Simulation summary

Crystal & Space group & System & Theory & Result & expt. \\
\hline
HfPd2CoSi4 & Pm & - & OFR2 & electronic DOS in a window of about ±0.2 eV centered on the Fermi energy 0.363 states/eV per atom & - \\
AlB2-type CrB2 & P6/mmm & +3% biaxial strain in the (0001) plane & LDA (VWN) & electronic DOS in a window of about ±0.2 eV centered on the Fermi energy 0.838 states/eV per atom; mean Fermi velocity ⟨v$_F$⟩ 2.819 10⁵ m/s; maximum local spin moment 0.000 μ_B & unstrained CrB2 (hexagonal C32 (AlB2-type), P6/mmm): ordered moment 0.5 μB (single crystal, for Cr, neutron scattering) \\
MnFe4 & C2/m & - & optB88-vdW & electronic DOS in a window of about ±0.2 eV centered on the Fermi energy 1.016 states/eV per atom; spin polarisation in the vicinity of the Fermi level 39.21 %; maximum local spin moment 2.127 μ_B & - \\
rhombohedral intermetallic ScCo$_2$Ga$_4$ & R$\bar{3}$m, no. 166 & - & GGA-PBEsol & electronic DOS in a window of about ±0.2 eV centered on the Fermi energy 0.569 states/eV per atom; Voigt–Reuss–Hill shear modulus 48.82 GPa; isotropic Young's modulus in the Voigt–Reuss–Hill (VRH) scheme 130.3 GPa; elastic stiffness c11 219.5 GPa; elastic stiffness c12 116.6 GPa; elastic stiffness c13 81.03 GPa & - \\